Computed values

monoclinic Sr2Au2Al in C2/m was studied in vdW-DF-cx, where its electronic DOS in a window of about ±0.4 eV centered on the Fermi energy equals 0.620 states/eV per atom. Within r2SCAN, neutral N_i in rhombohedral V2AlN in R-3m (28-atom cell) is found to have a max. displacement of host atoms of 0.134 Å. Zr substituting for Ba in Ba2Mg3Ag in R-3m (1 in 8) was studied in r2SCAN, where its unit cell dimension a equals 6.290 Å, its c-axis lattice parameter equals 15.77 Å, its mean dopant-site bond length (CN = 16) equals 3.592 Å and its atomic volume change ΔΩ/Ω0 equals -5.287 %. Within LDA, a neutral Se vacancy (site 5 of 5) in Mg2Cd4SSe5 in Pm (48-atom cell, from the pure elements) (remark: doubtful: it includes the strain energy of another functional's geometry) is found to have an E_form of 3.7 eV. The (100) surface of tetragonal BaRhIrSn2 in I-4m2 (8.9 Å film) was studied in HSE06 (remark: doubtful: it includes the strain energy of another functional's geometry), where its specific surface energy equals 1.0 J/m2. Within r2SCAN, the (010) surface of monoclinic aluminium niobate in C2/c (5.0 Å film) is found to have an E_vac − E_VBM of 7.1 eV. Within PBEsol, Cd_Ag (13-fold site) in hexagonal Pd2Ag7 in P-62m (1 in 21) is found to have an electronic DOS in a window of about ±0.4 eV centered on the Fermi energy of 0.321 states/eV per atom. As measured, bulk BiSBr (Pnma) has a band gap of 1.95 eV (experimental value quoted from Springer Materials). Within TASK, an atomically thin sheet of monoclinic bismuth sulfide bromide in P21/m (2 layers) is found to have a theoretical energy band gap of 2.7 eV. Within PBEsol, tetragonal MgHfBi in I4/mmm is found to have an electronic DOS in a window of about ±0.4 eV centered on the Fermi energy of 0.443 states/eV per atom. Within PBEsol, monoclinic Cr3Rh7 in C2/m (remark: not the ground state) is found to have a lowest optical phonon frequency at Γ (imaginary shown as negative) of 112.5 1/cm. A neutral Pd vacancy in MnFePdNi in Cm (32-atom cell) was studied in PBEsol, where its mean radial shift ⟨Δr⟩ of the defect's first neighbours (negative if inward) equals -0.043 Å and its max. displacement of host atoms equals 0.069 Å. Within DD-RSH-CAM, Sr2BiSbO6 in R3 is found to have a theoretical energy band gap of 5.0 eV. Ge_Si in hexagonal LuAuSi in P-6m2 (1 in 8) was studied in r2SCAN+SOC, where its electronic DOS in a window of about ±0.4 eV centered on the Fermi energy equals 0.248 states/eV per atom. Neutral V_Sn (site 2 of 2) in orthorhombic ordered Sn0.2Ge0.4Si0.4 in Imm2 (30-atom cell, from the pure elements) was studied in PET-OMAD-S (machine-learned potential), where its E_form equals 2.2 eV. Within EAM (force field), Ta5W2 in R-3m is found to have a C44 of 78.54 GPa, a ν_VRH of 0.324, a longitudinal sound velocity vl (polycrystalline) of 4.386 km s⁻¹, a speed of sound (shear waves, polycrystal) of 2.236 km s⁻¹ and an elastic-constant Debye temperature TD of 288.4 K. tetragonal ordered Rb0.5Li0.5Br in P4/nmm was studied in HISS, where its theoretical largest gap near EF equals 5.519 eV and its theoretical HOMO-LUMO energy gap ΔEHL equals 5.519 eV.